Task: estimate the MACE-MPA-0 (machine-learned potential) result for trigonal Cr3V3C4 [P-3m1] (at a pressure of 5 GPa).
Answer: volume 9.8 Å^3/atom

Q: What does WC give for trigonal GeSi5 [P3m1]?
A: The volume is 20.4 Å^3/atom.

Task: estimate the MACE-MPA-0 (machine-learned potential) result for AuIn2 [Fm-3m].
Answer: volume 25.0 Å^3/atom
In the lab, AuIn2 (Fm-3m) shows a volume of 22.91 Å³/atom (diffraction).

Task: estimate the LDA result for trigonal PdAl2Ge2 [P-3m1].
Answer: volume 17.4 Å^3/atom

Q: What does PBE give for NiAs2 [C2/c]?
A: The volume is 18.3 Å^3/atom.
In experiments on NiAs2 (Pnnm), the volume is 16.29 Å³/atom (diffraction).

Task: estimate the PBEsol result for bcc Ta.
Answer: volume 17.7 Å^3/atom
Measurements on it find a volume of 18.06 Å³/atom (diffraction).

Task: estimate the r2SCAN result for InH2F [P4/mmm] (+1.5% uniaxial strain along [001]).
Answer: volume 15.3 Å^3/atom

Q: What does PBEsol give for trigonal BaSrPt2As2 [P-3m1] ([11-20] axis strained uniaxially by -3%)?
A: The volume is 24.2 Å^3/atom.

Q: What does revPBE give for Sr2TiPbO6 [P4/mmm]?
A: The volume is 14.4 Å^3/atom.

Q: What does PBEsol give for tetragonal BaFeSn2O6 [P4/mmm]?
A: The volume is 13.3 Å^3/atom.

Q: What does PBE give for Ba3HfTi2O9 [P4mm]?
A: The volume is 13.7 Å^3/atom.

Task: estimate the PBEsol result for trigonal ordered HgS0.75Se0.25 [P3m1].
Answer: volume 26.2 Å^3/atom

Task: estimate the PBE result for orthorhombic CdZnSSe [Pmm2].
Answer: volume 24.7 Å^3/atom

Q: What does MACE-MPA-0 (machine-learned potential) give for Fe2CoPt3Ni2 [Pmmm]?
A: The volume is 13.2 Å^3/atom.

Q: What does PBE give for rhombohedral CdMgC2S6 [R-3] ((0001)-plane biaxial strain: +0.5%)?
A: The volume is 19.8 Å^3/atom.

Q: What does PBE give for tetragonal Co4NiAl5 [P4/m] ((001)-plane biaxial strain: -1.2%)?
A: The volume is 11.7 Å^3/atom.

Task: estimate the r2SCAN+rVV10 result for orthorhombic Ru3Pt [Pmm2].
Answer: volume 13.9 Å^3/atom

Task: estimate the PBE result for tetragonal ordered Sn0.5Ge0.5 [I-4m2].
Answer: volume 24.4 Å^3/atom

Task: estimate the GFN1-xTB (tight binding) result for cubic ordered GaSb0.25As0.75 [P-43m].
Answer: volume 25.3 Å^3/atom

Q: What does PBE give for hexagonal SnO2 [P6_3/mmc]?
A: The volume is 30.6 Å^3/atom.
In the lab, SnO2 (P42/mnm) shows a volume of 11.91 Å³/atom (diffraction).

Q: What does PET-OMAD-S (machine-learned potential) give for orthorhombic Hf2Zr2CN3 [Imm2]?
A: The volume is 11.8 Å^3/atom.

Task: estimate the PBE result for orthorhombic Li2PbHfSe4 [Pmm2].
Answer: volume 24.5 Å^3/atom

Q: What does PBE+D3(BJ) give for trigonal PSe [P-3m1] ([11-20] axis strained uniaxially by +0.75%)?
A: The volume is 19.3 Å^3/atom.

Q: What does SCAN give for BaTiS3 [Pm-3m]?
A: The volume is 22.4 Å^3/atom.
When BaTiS3 (P63/mmc) is measured, the volume is 22.92 Å³/atom (diffraction).